Calculated properties

compound & space group & system & method & remark & result & measured \\
\hline
Cu2CoSe3 & Pmmn & - & r2SCAN & - & formation energy per atom -0.11 eV per atom & - \\
AgNiTi$_4$ & No. 123 & - & PET-OMat-S (machine-learned potential) & - & elastic stiffness constant C$_{44}$ 74.25 GPa; ν$_{VRH}$ 0.301; polycrystalline P-wave velocity 5.593 km/s; transverse acoustic velocity v$_T$ in polycrystalline form 2.983 km/s; Debye temperature derived from elastic moduli 393.6 K & - \\
Ni$_7$W & No. 139 & - & EAM (force field) & - & lowest optical phonon frequency at Γ (imaginary shown as negative) 132.9 1/cm & - \\
MgPd5Cu2 & I4/mmm & - & HISS & - & V/N 14.4 Å3/atom & - \\
Ba$_3$Sn$_5$ & No. 63 & +1% (001) biaxial strain & PBEsol & - & calculated VBM–CBM gap 0.00 eV & - \\
anatase-type tin dioxide & No. 141 & - & revPBE0 & - & calculated minimum direct energy gap 4.688 eV & SnO2 (rutile, P42/mnm): band gap 3.54 eV (298 K, direct) \\
SrGaB2O6 & R-3 & - & MACE-MPA-0 (machine-learned potential) & without LO-TO splitting & highest optical phonon frequency at Γ 1075 1/cm & - \\
ordered GeSe$_{0.25}$Te$_{0.75}$ & No. 6 & - & r2SCAN+rVV10 & doubtful: the cells may differ in a second way, such as a distortion that only some of them made, so their differences needn't come from the stated change & conduction-band effective mass 0.15 m_e & - \\
ordered TiSe$_{1.5}$Te$_{0.5}$ & No. 187 & +1.2% uniaxial deformation along [0001] & LDA & - & DOS within ~0.4 eV of E$_F$ 0.672 states/eV per atom & - \\
fcc copper & - & - & AM05 & - & V/N 11.2 Å3/atom & volume 11.81 Å³/atom (diffraction) \\
Ni$_3$Se & No. 63 & - & PBEsol & - & crystal density 8.878 g/cm^3; average nearest-neighbor distance ⟨d$_{NN}$⟩ 2.275 Å; a-axis length 6.820 Å; unit-cell parameter c 4.921 Å; average Ni-site bond length (2 nearest neighbors) 2.301 Å & - \\
HfPt$_2$S$_3$Se$_3$ & No. 156 & - & SCAN+rVV10 & - & calculated minimum direct energy gap 1.172 eV & - \\